Benchmark for C9H11ClFNPd (P-1)

### Volume
| source | value | notes |
|---|---|---|
| r2SCAN+rVV10 | 9.75 Å³/atom | calculated |
| lab | 10.17 Å³/atom | 110 K, diffraction |